Calculated properties

## MoSeTe (P-6m2), +1.5% uniaxial strain along [1-100]
LDA (VWN) results
calculated E_gap: 0.46 eV

## HfSiC2 (P63mc)
HSE06@PBE results
calculated E_gap: 1.88 eV

## delta-HAlO2 (#31)
GW (G0W0@PBE) results
calculated E_gap: 8.31 eV

## KNaO (#216), 10 GPa
PBE+D3(BJ) results
calculated E_gap: 2.44 eV

## ScNbSn4 (#22), +2% (010) biaxial strain
PBEsol results
calculated E_gap: 0.00 eV

## CdZn4S4Te (#160)
PBEsol results
remark: doubtful: the gap is so narrow that the bands may be crossed or inverted
calculated E_gap: 0.02 eV

## K6MnSe4 (#186), nonmagnetic calculation
LDA results
calculated E_gap: 0.00 eV

## SnZnSSe (#187), 1 GPa
rev-vdW-DF2 results
calculated E_gap: 0.96 eV

## ordered Si2.5Ge0.5N4 (#6), uniaxial strain ∥ [100]: -3%
HSE06@PBE results
calculated E_gap: 5.34 eV

## WMoS2Se2 (#187)
PBEsol results
calculated E_gap: 0.58 eV
experiment: WMoS2Se2 (alloy, P63/mmc): optical gap 1.74 eV (nanostructure, UV-Vis absorbance)

## hexagonal ZnS
GW (G0W0@PBEsol) results
calculated E_gap: 3.39 eV
experiment: band gap 3.91 eV (2H, 2 K, gap at Gamma)

## BaSrZr2O6 (#123), -1.5% (001) biaxial strain
HSE06@PBE results
calculated E_gap: 5.12 eV

## ZnSiO3 (#72), uniaxial [001] strain of +2.4%, laterally clamped
HSE06@PBE results
calculated E_gap: 5.12 eV

## Pt3PdZn4 (#25), +2.25% (001) biaxial strain
PBE results
calculated E_gap: 0.00 eV

## Ag2LiCl2Br (#156), +3% (0001) biaxial strain
GW (G0W0@PBE) results
calculated E_gap: 3.30 eV

## HfMoTe4, freestanding sheet, biaxial in-plane strain ε = +0.8%
PW91 results
calculated E_gap: 0.00 eV

## ZrW2TiSi4 (Pmm2), +0.5% biaxial strain in the (100) plane
r2SCAN results
calculated E_gap: 0.00 eV

## wurtzite BP
GW (G0W0@PBE) results
calculated E_gap: 1.66 eV
experiment: BP (zinc blende, F-43m): band gap 2.0 eV

## ordered Sn0.25Ge0.75S (#65)
HSE06 results
calculated E_gap: 0.00 eV
experiment: Sn0.25Ge0.75S (Pnma): band gap 1.4 eV (nanostructure, diffuse reflectance)

## Pt3S2Se4 (#164), uniaxial strain ∥ [11-20]: -1.5%
PBE+D3(BJ) results
calculated E_gap: 0.00 eV

## Ge3N4 (#159)
PBEsol results
calculated E_gap: 2.24 eV

## SnSiO4 (Cmmm)
r2SCAN results
calculated E_gap: 3.14 eV

## ordered Mg0.5Cd0.5S (#160)
HSE06@PBE results
calculated E_gap: 2.76 eV

## NaK3S2 (Fd-3m), on the lattice of NaAg3S2
HSE06@PBE results
calculated E_gap: 2.21 eV

## LiI (#186)
GW (G0W0@PBE) results
calculated E_gap: 6.57 eV
experiment: LiI (P63mc): optical gap 6.12 eV (film, exciton spectrum)

## ordered W0.5Mo0.5O3 (#65)
HSEsol results
calculated E_gap: 1.16 eV

## ordered AlP0.5As0.5 (#8)
HSE06@PBE results
calculated E_gap: 2.19 eV

## LiBr (#186), lattice parameters set to LiCl values
GW (G0W0@PBE) results
calculated E_gap: 7.99 eV
experiment: unstrained LiBr (NaCl structure, Fm-3m): band gap 7.6 eV

## Y2O3 (R3m), at 2 GPa
PBEsol results
calculated E_gap: 3.03 eV
experiment: Y2O3 (Ia-3) at ambient pressure: band gap 5.6 eV (approximate value)

## ordered Mg0.5Zn0.5O (#160)
GW (G0W0@PBE) results
calculated E_gap: 3.22 eV
experiment: Mg0.5Zn0.5O (alloy): band gap 4.5 eV (film, metastable solid solution)

## 1T-HfSe2 (#164), -3% (0001) biaxial strain
PBE0 results
remark: doubtful: the step to a band edge, which was taken from another method's bands, may not hold here
calculated E_gap: 1.06 eV
experiment: unstrained HfSe2 (P-3m1): band gap 1.24 eV (300 K, transmittance and thermoreflectance)

## wurtzite MgTe, initial structure: wurtzite
GW (G0W0@LDA) results
calculated E_gap: 3.58 eV
experiment: band gap 3.49 eV (β, wurtzite, direct)